chalcopyrite MgSiP2 (I-42d), Br substituting for P, 1 in 32 by HISS => calculated largest gap near EF 1.849 eV, calculated E_LUMO − E_HOMO 0.382 eV; vs expt.: undoped MgSiP2 (chalcopyrite, I-42d): band gap 2.34 eV (UV-vis-NIR transmittance)
Li4O5Se (C2/c, No. 15), substitutional vanadium on the Se site, 1/4 substitution by DFT-HSE06 => calculated largest gap near EF 2.640 eV, calculated E_LUMO − E_HOMO 1.727 eV, total spin moment ms of the cell 1 μ_B, largest local spin magnetic moment μ_spin 0.566 μ_B